Calculated properties

Within vdW-DF3-opt2, delta-AlO(OH) (Pmn21, #31) is found to have an isotropic shear modulus of 144 GPa, an isotropic Young's modulus of 336 GPa, an isotropic Poisson's ratio of 0.171, an elastic constant C11 of 410 GPa, an elastic constant C12 of 72.3 GPa and an elastic constant C13 of 93.5 GPa. In the lab, AlO(OH) (Pmn21) shows a shear modulus of 145.2 GPa (single crystal, Brillouin scattering).